According to AM05, Br₂Cd₂Cl₄KRb (space group I4/mmm) has a formation enthalpy of -1.32 eV per atom.
At the SevenNet-0 (machine-learned potential) level, the Mg-Nb-Ir-Zn compound MgNbIrZn (space group F4̄3m) (remark: without LO-TO splitting) shows a highest optical phonon frequency at Γ of 247 cm-1.
At the DFT (PBEsol) level, the Cu-Ir-Ag compound Cu₂IrAg (space group Pmmm) (on the lattice of Ru2IrAg) shows a ρ(300 K) of 19.9 μΩ·cm.
At the PET-OMAD-S (machine-learned potential) level, W₂N (tungsten nitride) (space group P6₃/mmc) (+1.6% biaxial strain in the (0001) plane, other dimensions held) shows a strain-induced change in total energy of 13.49 meV/atom and a mean in-plane stress σ∥ (positive = tensile) of 11.42 GPa.
According to HSE06 hybrid DFT, BeCd₃Te₄ (beryllium cadmium telluride) (space group P4̄3m) has a computed energy gap of 2.03 eV.
According to OFR2, GeIn₄S₂SiTe₄ (space group Amm2) (at 0.5 GPa) has a density of states within about 0.4 eV of the Fermi energy of 0.390 states/eV per atom.
According to DFT (PBEsol), CaCdCu₄O₆ (calcium cadmium copper oxide) (space group Pmm2) (remark: without LO-TO splitting) has a highest optical phonon frequency at Γ of 612 cm-1.
At the HSE06 hybrid DFT level, the Ta-Cu compound TaCu₃ (space group Pm3̄m) (on the lattice of TaCo3) shows a computed energy gap of 0.00 eV.
According to MACE-MPA-0 (machine-learned potential), the Ba-Ca-Au compound Ba₂CaAu (space group Amm2) (remark: doubtful: it relaxed to a cell whose proportions differ from the given one's by over 8%) has a modulus of rigidity (Hill average) of 6.94 GPa, a VRH Young's modulus of 18.21 GPa, a Poisson's ratio (Hill) of 0.312, a longitudinal sound speed in the polycrystalline material of 2.294 km/s, a speed of sound (shear waves, polycrystal) of 1.199 km/s and a ΘD (elastic) of 113.1 K.
At the WC level, the Pt-In compound PtIn₂ (space group Fm3̄m) shows a mean atomic volume of 22.0 Å^3/atom. As measured, PtIn2 (Fm-3m) has a volume of 21.37 Å³/atom (diffraction).
At the r2SCAN+rVV10 level, NO₃Sr₂Ta (space group Cmcm) shows a computed min. direct gap of 1.373 eV.
At the HSE06 hybrid DFT level, the La-Pt-Au compound La₂PtAu (space group R3̄m) shows a compression modulus of 63 GPa.
At the Stillinger-Weber (force field) level, Hg₃Se₅TeZn₃ (space group P3m1) shows a compression modulus of 59 GPa.
At the DFT (PBEsol) level, LiSnBr₃ (lithium tin bromide) (space group P2₁/m) (+1.12% shear strain between [100] and [010]) shows a strain-induced change in total energy of 0.021 meV/atom and a shear stress τ of 0.020 GPa.
At the MACE-MPA-0 (machine-learned potential) level, the Pd-In-Sn-Bi compound Pd₃InSnBi (space group R3) shows a compression modulus of 68 GPa.
According to HSE06 hybrid DFT, Au₂Br₃Cs₆I (space group C2) (remark: doubtful: it includes the strain energy of another functional's geometry) has a formation enthalpy of -1.36 eV per atom.
According to r2SCAN meta-GGA, the Ti-Ag-Ga compound TiAg₂Ga (space group P6₃/mmc) has a D_calc of 8.015 g/cm³, a mean nearest-neighbor separation of 2.684 angstrom, a unit cell dimension a of 4.369 angstrom, a lattice constant c of 8.355 angstrom and a mean distance d_avg of the 11 nearest atoms from the Ag site of 2.799 angstrom.
At the WC level, γ-MoC (space group P-6m2) (+2% biaxial strain in the (10-10) plane) shows a density of states within about 0.2 eV of the Fermi energy of 0.225 states/eV per atom and a Fermi-surface average of vF of 5.294 10⁵ m/s.
At the r2SCAN+SOC level, the Sc-Ti-Ag compound ScTiAg (space group P4/nmm) shows a density of states within about 0.2 eV of the Fermi energy of 0.988 states/eV per atom.
According to r2SCAN meta-GGA, SrPbCl₄ (strontium lead chloride) (space group P4/mmm) has a mean atomic volume of 28.6 Å^3/atom.
At the PET-OMat-S (machine-learned potential) level, the Sc-Ru-Co compound Sc₂RuCo (space group Fm3̄m) shows a formation enthalpy of -0.45 eV per atom.
At the HSE06 hybrid DFT level, the Nb-Al-Bi compound Nb₆AlBi (space group Pm3̄) shows a formation enthalpy of -0.17 eV per atom.
According to r2SCAN meta-GGA, O₅SW₂ (space group P4mm) (remark: doubtful: the cell and its end members may not have kept one structure) has an alloy formation enthalpy from the P4/nmm parent compounds WO₃ and WS₃ of 19.37 meV/atom.
At the r2SCAN meta-GGA level, the Cs-K-Au-Bi compound CsKAuBi (space group Ama2) shows a largest normal-mode wavenumber at the simulation cell's Brillouin-zone center of 146.9 cm-1 and an alloy formation enthalpy from the Cmcm parent compounds Cs₂AuBi and K₂AuBi of 15.58 meV/atom.